When In5N3As2 (space group R3m) is calculated with BEEF-vdW, the theoretical band-gap energy is 0.00 eV. When TlH2N (space group P21/m, no. 11) (biaxial ε∥ = +0.5%, (001) plane) is calculated with r²SCAN+rVV10, the theoretical band-gap energy is 0.97 eV. We ran LDA on L21 AlCu2Ti and found that its density of states within about 0.2 eV of the Fermi energy is 0.412 states/eV per atom and its average band velocity magnitude at EF is 5.062 10⁵ m/s. When BiHgBaRb (space group F-43m, no. 216) is calculated with HSE06, the formation energy is -0.66 eV per atom. We ran PBEsol on Gd2Zn2Cu (space group C2/m) and found that its vL (polycrystal) is 3.392 km s⁻¹, its polycrystalline shear wave velocity is 1.564 km s⁻¹ and its θD from the mean sound velocity is 192.4 K. When Mo2V3Hf2 (space group R-3m, no. 166) is calculated with r2SCAN, the unit-cell parameter a is 4.466 angstrom, the lattice parameter c is 19.57 angstrom, the crystal density is 10.34 g/cm^3 and the mean distance to the closest neighbouring atom is 2.662 angstrom. We ran HSE06 on Pd8Mo (space group I4/mmm, no. 139) and found that its V/N is 14.8 Å3/atom. When Mn5Mo2 (space group I4/mmm) is calculated with PBEsol (remark: doubtful), the B0 is 155 GPa. When Sb2Se2Te (space group R-3m, no. 166) (+2% uniaxial deformation along [0001]) is calculated with HSE06+D3, the theoretical smallest valence-to-conduction band gap at the same k-point is 0.972 eV, the strain energy is 0.665 meV/atom and the uniaxial stress (tension positive) is 0.409 GPa. When Al2Rh3Fe (space group P4/mmm, no. 123) (biaxial ε∥ = -2.4%, (001) plane) is calculated with LDA (remark: doubtful: differences from other cells or methods may come from unequal k-meshes, smearings or other settings), the magnetocrystalline anisotropy energy (MAE, easy axis positive) is 0.014 meV/atom and the MAE per unit volume (positive for easy-axis anisotropy) is 0.182 MJ/m³. When Al2AgAsSe2 (space group I-4m2, no. 119) is calculated with MS0, the conduction-band effective mass is 0.19 m_0. We ran HSE06 on ReMoTiS6 (space group P3m1, no. 156) and found that its theoretical band-gap energy is 0.00 eV. Experimentally, unstrained ZnS (16-layer polytype, P63mc) has a volume of 19.78 Å³/atom (diffraction). When 6H-ZnS (space group P63mc, no. 186) (-1.5% uniaxial deformation along [11-20]) is calculated with HSE06 (remark: doubtful: the cell may not be fully relaxed), the V/N is 19.8 Å3/atom. We ran SG4 on GaPdMg2O6 (space group R3, no. 146) and found that its V/N is 10.1 Å3/atom. We ran mBJ on Cu2InAlO4 (space group P2/m) and found that its conduction-band effective mass is 0.66 m_0. We ran r2SCAN on Ni3MnFe (space group Cmcm, no. 63) (at a pressure of 5 GPa) and found that its theoretical band-gap energy is 0.00 eV.